Computed values

With DFT (PBEsol), we obtain for MoWO4 in Pc, #7 (remark: doubtful: it includes the strain energy of another functional's geometry) an E_form of -1.7 eV/atom. Calculations on Sr3ScCrO6 in R-3c, #167 with PBE+U yield a unit cell dimension a of 9.802 Å and a unit-cell edge length c of 11.06 Å. With SevenNet-l3i5 (machine-learned potential), we obtain for MgSnO2 in P4/nmm a V/N of 16 Å^3/atom. With revPBE, we obtain for WN in P6_3mc, #186 an average DOS within approximately ±0.2 eV of the Fermi level of 0.675 states/eV per atom and a Fermi velocity averaged over the Fermi surface of 3.980 10⁵ m/s. With HSE06 hybrid DFT, we obtain for Hf2SSe3 in P3m1, #156 (+2% biaxial strain in the (0001) plane) a theoretical lowest direct bandgap of 2.036 eV. When unstrained Hf2SSe3 (alloy, P-3m1) is measured, the band gap is 1.35 eV (300 K, optical absorption edge). Calculations on Nb2W2S5TeSe2 in Pm, #6 (+2.25% shear strain between [010] and [100]) with GFN1-xTB (tight binding) (remark: doubtful: it relaxed to a cell whose proportions differ from the given one's by over 8%) yield an average DOS within approximately ±0.4 eV of the Fermi level of 0.454 states/eV per atom, an E_strain of 1.282 meV atom⁻¹ and a shearing stress (τ) of 1.071 GPa. Calculations on Zr2Ti3N5 in R-3m, #166 (at 6 GPa) with DFT (PBEsol) yield a (V − V0)/V0 of -2.041 %. Calculations on TaMoS3Se in P3m1 with DFT-LDA yield an E_form of -1.0 eV/atom. Calculations on Fe4GaAlB4 in Cmmm (spins ferromagnetic) with DFT (PBEsol) yield an average DOS within approximately ±0.2 eV of the Fermi level of 0.421 states/eV per atom, a spin polarization near EF of -4.84 % and a maximum atom-resolved spin moment of 1.308 Bohr magnetons. Calculations on Fe4GeSi3 in R3, #146 with r2SCAN meta-GGA (remark: doubtful: it includes the strain energy of another functional's geometry) yield an E_form of -0.1 eV/atom. With r²SCAN+rVV10, we obtain for TiSi2O6 in C2, #5 a theoretical VBM–CBM gap of 4.9 eV. With DFT-LDA, we obtain for θ-Al2O3 in C2/m, #12 (-1.6% uniaxial strain along [010]) a directional harmonic mean hole mass ⟨1/mh*⟩⁻¹ of 3.760 m_0, an E_strain of 2.878 meV atom⁻¹ and an applied uniaxial stress (σ > 0 for tension) of -6.057 GPa. With PET-OMat-S (machine-learned potential), we obtain for B8 AlP (-0.5% biaxial strain in the (0001) plane) a lowest Γ-point phonon frequency excluding acoustic modes (imaginary reported as negative) of 171.0 cm^-1. Calculations on BaTiO3 in Pm-3m (on the lattice of SrTiO3) with DFT (PBEsol) (remark: doubtful) yield a directional harmonic mean hole mass ⟨1/mh*⟩⁻¹ of 1.053 m_0. Calculations on a two-dimensional structure of BiSbSTe2 with HSE06 hybrid DFT yield an E_vac − E_VBM of 5.5 eV. Calculations on In2PO5 in P-1, #2 (-0.5% biaxial strain in the (001) plane) with DFT (PBEsol) yield a maximum first-shell bond length around oxygen of 2.259 Å and a strain perpendicular to the (001) plane of 0.387 %.